Crystal  Space group  Case  Theory  Result  experiment
(11$\bar{2}$0)-oriented NbTa$_2$VC$_4$ surface  R3m  4.6 Å film  PBEsol+DMFT  largest long-lived d-shell local moment in the paramagnetic state 0.197 μ_B; maximum instantaneous local moment of a d shell 1.777 μ_B; ratio of the quasiparticle effective mass to the band mass 1.086  -
K2CuPbN6O12  Fmmm  neutral N vacancy, 44-atom cell, from the pure elements  PBEsol  formation enthalpy 1.38 eV  -
GaCr$_2$C MAX phase  -  mercury on the gallium site (HgGa), 1 in 8  r²SCAN+rVV10  electronic density of states near the Fermi level (within about 0.4 eV) 0.677 states/eV per atom; spin polarisation near the Fermi level 47.05 %; net spin magnetisation per cell 28.44 μ_B; maximum spin magnetic moment on a single atom 2.103 μ_B  -
NaMnCl3  R-3  -  r²SCAN+rVV10  cell volume per atom 22.7 Å³ per atom  volume 23.36 Å³/atom (diffraction)